Computed values

Task: estimate the GFN1-xTB (tight binding) result for ordered PbSe₀.₄Te₀.₆ (C2/m) (under biaxial strain of +0.5% in the (001) plane).
Answer: volume 29 Å³ per atom

Q: What does DFT (PBE) give for Nb₂TaZr₂N₅ (Imm2) (uniaxially strained by +1% along [100])?
A: The density of states within about 0.2 eV of the Fermi level is 0.399 states/eV per atom and the uniaxial stress, positive in tension is 3.048 GPa.

Task: estimate the r²SCAN+D3(BJ) result for ordered GaTe₀.₅Se₀.₂₅S₀.₂₅ (P3m1).
Answer: computed smallest direct gap 0.495 eV

When unstrained BaSe (phase not stated) is measured, the band gap is 3.42 eV (2 K, indirect, X-Γ).
Task: estimate the r2SCAN meta-GGA result for barium selenide (Fm3̄m) (using the PbSe cell parameters).
Answer: computed band gap 1.9 eV

Experimentally, PbZrO3 (Pm-3m) has a C11 of 212 GPa (cubic perovskite, single crystal, paraelectric phase, 151 K above Tc, slightly clamped, Brillouin light scattering) and a C44 of 62.6 GPa (cubic perovskite, single crystal, paraelectric phase, close to the antiferroelectric transition temperature, Brillouin light scattering).
Task: estimate the optB88-vdW result for cubic PbZrO3 (Pm-3m).
Answer: shear modulus (Hill average) 82.45 GPa, Young's modulus (Hill average) 211.2 GPa, elastic constant C11 301.7 GPa, elastic constant C12 90.01 GPa and elastic constant C44 69.71 GPa

Task: estimate the r2SCAN meta-GGA result for NiPdFe (Imm2).
Answer: net magnetic moment 1.3 μB per atom

Q: What does DFT (PBE) give for Zr₃SiO₄ (Imm2)?
A: The formation energy is -2.1 eV per atom.

Q: What does HSE03 give for CoW₂Si (F4̄3m)?
A: The largest spin moment on one atom is 1.566 μB.

Q: What does LAK give for tetragonal barium peroxide (shear strain of +5.4% between the [001] and [100] directions)?
A: The mean electron effective mass is 0.58 electron masses.

Q: What does PET-MAD-S 1.6+D3(BJ) (machine-learned potential) give for Ga4TeSeS2 (P3m1) (-3% biaxial strain in the (0001) plane)?
A: The lowest optical phonon at the zone centre (negative if imaginary) is 20.27 cm⁻¹.

Task: estimate the DFT (PBEsol) result for ordered Hf₀.₄Zr₀.₆N (C2/m) (shear strain of +1.5% between the [001] and [010] directions).
Answer: density of states within about 0.2 eV of the Fermi level 0.320 states/eV per atom, energy relative to the unstrained cell 1.675 meV/atom and shear stress 3.075 GPa

Task: estimate the DFT (PBEsol) result for CsLaIrO4 (I4mm) (on the lattice of RbLaIrO4).
Answer: density of states within about 0.2 eV of the Fermi level 0.576 states/eV per atom

Task: estimate the PET-OMAD-S (machine-learned potential) result for SnBe₂LiGe (P4/nmm).
Answer: lowest optical phonon at the zone centre (negative if imaginary) 59.30 cm⁻¹

Task: estimate the PBE+D3(BJ) result for ordered Sb₂S₁.₅Se₁.₅ (Pm) (+1% uniaxial deformation along [010], cell otherwise fixed).
Answer: hole mass (harmonic mean over directions) 0.517 m_e, energy relative to the unstrained cell 0.633 meV/atom and uniaxial stress, positive in tension 0.859 GPa

Q: What does MACE-MPA-0 (machine-learned potential) give for GaCoFe₂ (Fm3̄m)?
A: The formation energy is 0.0 eV per atom.

Q: What does DFT (PBE) give for In₂Ag₃Ni₃ (Pm)?
A: The density of states within about 0.2 eV of the Fermi level is 0.561 states/eV per atom.

Q: What does DFT (PBEsol) give for SnAgGa₃ (R3m)?
A: The density is 7.467 g/cm³, the mean distance to the nearest neighbour is 2.734 Å, the lattice constant a is 3.331 Å, the lattice constant c is 30.25 Å and the mean distance from the Ga site to its 12 nearest neighbours is 3.033 Å.

Q: What does MACE-MPA-0 (machine-learned potential) give for Al₇Pd₃ (Im3̄m)?
A: The lowest optical phonon at the zone centre (negative if imaginary) is 70.43 cm⁻¹.

Q: What does PET-OMat-S (machine-learned potential) give for V₃C₂F (P4̄m2)?
A: The volume is 11 Å³ per atom.

Task: estimate the DFT-LDA result for AlB₃N₂As₂ (Pmm2) (P = 2 GPa).
Answer: hole mass (harmonic mean over directions) 0.260 m_e

Q: What does SevenNet-0 (machine-learned potential) give for Cr₇VN₈ (P3m1) (remark: doubtful)?
A: The shear modulus (Hill average) is 125.9 GPa, the Young's modulus (Hill average) is 326.7 GPa, the elastic constant C11 is 371.2 GPa, the elastic constant C12 is 193.5 GPa, the elastic constant C13 is 171.8 GPa and the elastic constant C33 is 658.0 GPa.

As measured, unstrained Ag (P63/mmc) has a volume of 17.81 Å³/atom (diffraction).
Q: What does SevenNet-0 (machine-learned potential) give for 2H-silver (under biaxial strain of -0.75% in the (112̄0) plane)?
A: The volume is 18 Å³ per atom.

Task: estimate the DFT (PBEsol) result for Sr₂Li₂CTe (Pmn2₁) (+1.6% uniaxial deformation along [100], cell otherwise fixed).
Answer: mean electron effective mass 0.19 electron masses

Q: What does MACE-MPA-0 (machine-learned potential) give for Nb₂TaCaO₆ (Amm2)?
A: The formation energy is -2.4 eV per atom.

Q: What does r²SCAN+rVV10 give for tungsten mononitride (P6₃mc)?
A: The density of states within about 0.2 eV of the Fermi level is 0.679 states/eV per atom and the mean Fermi velocity is 3.690 10⁵ m/s.

Task: estimate the DFT-LDA result for ordered W₀.₅Mo₀.₅Se₁.₂₅Te₀.₇₅ (P3m1) (shear strain of +3.6% between the [112̄0] and [11̄00] directions) (remark: doubtful: the gap is so narrow that the bands may be inverted).
Answer: hole mass (harmonic mean over directions) 1.176 m_e

Task: estimate the DFT (PBEsol) result for GaAu₂BC₂ (P6̄m2).
Answer: density of states within about 0.2 eV of the Fermi level 0.268 states/eV per atom

Task: estimate the AM05 result for AuFe₃ (Pm3̄m).
Answer: net magnetic moment 1.9 μB per atom

Q: What does DFT (PBE) give for an ultrathin sheet of AlCuPBr?
A: The lattice constant a is 3.925 Å, the mean distance to the nearest neighbour is 2.360 Å, the height between the outermost atoms is 3.696 Å, the shortest distance from Al to its first shell of neighbours is 2.221 Å and the longest distance from Al to its first shell of neighbours is 2.221 Å.

Task: estimate the DFT (PBEsol) result for Cd₄CuAs₃ (P6̄m2).
Answer: lattice constant a 4.718 Å, lattice constant c 8.906 Å, density 7.137 g/cm³, mean distance to the nearest neighbour 2.732 Å, shortest distance from Cd to its first shell of neighbours 2.724 Å and longest distance from Cd to its first shell of neighbours 3.208 Å

Task: estimate the PET-MAD-S 1.6+D3(BJ) (machine-learned potential) result for SnZr3S2Se6 (Pm).
Answer: shear modulus (Hill average) 21.10 GPa and Young's modulus (Hill average) 52.51 GPa

Task: estimate the DFT (PBE) result for GaInScN₃ (P3m1) (uniaxially strained by +1.5% along [11̄00]).
Answer: volume 14 Å³ per atom